AsCaMgPSr (space group Cmc21) (+3.6% (100) biaxial strain, out-of-plane dimension fixed) was studied in DD-PBE0, where its calculated lowest direct band-gap energy E_dir equals 1.806 eV.

GeMg2P4Sn (space group I-4) was studied in hybrid DFT (HSE06), where its calculated lowest direct band-gap energy E_dir equals 2.285 eV and its directional harmonic mean hole mass ⟨1/mh*⟩⁻¹ equals 0.336 m0.

Within DFT (r2SCAN), In2Ga3As5 (indium gallium arsenide) (space group Imm2) (ε_biax = +3% in the (001) plane) (remark: doubtful: the gap is so narrow that the bands may be crossed or inverted) is found to have a calculated lowest direct band-gap energy E_dir of 0.108 eV. When Ga0.6In0.4As (alloy, F-43m) is measured, the band gap is 0.9 eV (polycrystal, direct, n-type, extrapolated to 0 K, optical absorption).

Within hybrid DFT (HSE06), HgMg3S2Se2 (space group R3m) (lattice parameters set to Cd3HgS2Se2 values) is found to have a calculated lowest direct band-gap energy E_dir of 1.921 eV.

Within r²SCANh, N2TeZr2 (space group Immm) is found to have a calculated lowest direct band-gap energy E_dir of 1.393 eV and a median optical transition energy E_med of 4.964 eV.

Within DFT-PBEsol, C2Ca-III (space group C2/m) is found to have a calculated lowest direct band-gap energy E_dir of 2.578 eV.

InAl3N4 (space group Pm) was studied in GW (G₀W₀@PBE), where its calculated lowest direct band-gap energy E_dir equals 3.538 eV.

Within HSE06+D3(BJ), AuS (gold sulfide) (space group C2/m) is found to have a calculated lowest direct band-gap energy E_dir of 1.968 eV.

Within TASK, Sr3As2 (strontium arsenide) (space group P-3m1) is found to have a calculated lowest direct band-gap energy E_dir of 2.170 eV.

Al2Ga2MgO8Zn (space group Imm2) (ε_biax = -0.5% in the (001) plane) was studied in DFT-PBEsol, where its calculated lowest direct band-gap energy E_dir equals 3.534 eV.

Within MN12-SX, AlB3NP3 (space group Amm2) is found to have a calculated lowest direct band-gap energy E_dir of 1.112 eV.

Within hybrid DFT (HSE06), AlMg2N4Sb (space group Pmn21) (under uniaxial strain of +1.5% in the [001] direction, other dimensions fixed) is found to have a calculated lowest direct band-gap energy E_dir of 3.046 eV, a directional harmonic mean hole mass ⟨1/mh*⟩⁻¹ of 1.271 m0, a strain energy of 2.153 meV atom⁻¹ and a σ (uniaxial, tension positive) of 3.854 GPa.

BaRuN3 (space group C2/m) was studied in TPSS, where its calculated lowest direct band-gap energy E_dir equals 0.211 eV.

AlB2Ga5N8 (space group P3m1) (P = 6 GPa) was studied in hybrid DFT (HSE06), where its calculated lowest direct band-gap energy E_dir equals 4.154 eV and its directional harmonic mean hole mass ⟨1/mh*⟩⁻¹ equals 0.669 m0.

Within hybrid DFT (HSE06), monoclinic Cu2GeS3 (ε_biax = -2% in the (100) plane) is found to have a calculated lowest direct band-gap energy E_dir of 1.575 eV. In experiments on unstrained Cu2GeS3 (Cc), the band gap is 1.59 eV (exciton photoluminescence).

AgHgLiS4Si (space group Pc) was studied in hybrid DFT (HSE06), where its calculated lowest direct band-gap energy E_dir equals 2.453 eV.